| formula | space group | method | remark | result | observed |
|---|---|---|---|---|---|
| lead monoxide | P4/ncc, no. 130 | the study of doping limits (r2SCAN+rVV10, against HSE06's band edges) | - | p-type pinning level E_pin − E_VBM 0.25 eV; n-type dopability limit below the conduction-band minimum (CBM) 0.35 eV | - |
| erbium(II) chloride | R3m, no. 160 | r2SCAN+D4 | 4f moments left out | net spin moment 0.00 μB per atom | - |
| LiZnSi | P-6m2, no. 187 | r2SCAN | - | theoretical density 3.66 g/cm^3; decomposition energy (negative if stable) 20 meV atom⁻¹; cohesive energy Ec 2.77 eV/atom; total density of states (TDOS) at EF 0.14 per eV per atom | - |
| Se2O5 | P21/c | r2SCAN+rVV10 | - | theoretical density 3.72 g/cm^3; decomposition energy (negative if stable) 80 meV atom⁻¹; cohesive energy Ec 3.38 eV/atom | - |
| W5NiSi10P20 | Cmc21 | HSE06 | - | theoretical bandgap 0.97 eV | - |
| LiLu2AgTe4 | P-4 | r2SCAN+rVV10 | - | net spin moment 0.00 μB per atom | - |
| Hf2MnHg2 | I4/mmm, no. 139 | r2SCAN | - | bulk modulus B0 103 GPa | - |
| ScAu2Al | Cmcm, no. 63 | r2SCAN | - | theoretical density 10.64 g/cm^3; decomposition energy (negative if stable) 44 meV atom⁻¹; cohesive energy Ec 4.34 eV/atom; total density of states (TDOS) at EF 0.40 per eV per atom | - |
| CaLaSiO3N | Pnma | HSE06 | - | enthalpy of formation -2.73 eV/atom | - |
| ScNb3O6 | P6322 | HSE06 | - | theoretical bandgap 1.91 eV | - |
| Sn2GeO6 | P-421m, no. 113 | HSE06 | - | theoretical lowest direct bandgap 2.89 eV; theoretical Eg (with SOC) 2.89 eV; theoretical density 6.76 g/cm^3; decomposition energy (negative if stable) 36 meV atom⁻¹ | - |
| Mg4NiO5 | Ama2, no. 40 | r2SCAN+U | - | theoretical density 4.16 g/cm^3 | - |
| Ba2AgTaO5 | Cmmm | r2SCAN | - | theoretical density 7.31 g/cm^3; cohesive energy Ec 5.92 eV/atom | - |
| Ta5N6 | P6322, no. 182 | r2SCAN | - | V/N 11.0 Å3/atom | Ta5N6 (P63/mcm): volume = 10.92 Å³/atom (diffraction) |
| ZnInGaO4 | R3m | DD-RSH-CAM with spin-orbit coupling | - | theoretical DD-RSH-CAM minimum direct gap minus fundamental gap 0.00 eV | - |
| CuAl3PN5(101) slab | C2221, no. 20 | r2SCAN | - | VBM depth below vacuum 4.49 eV | - |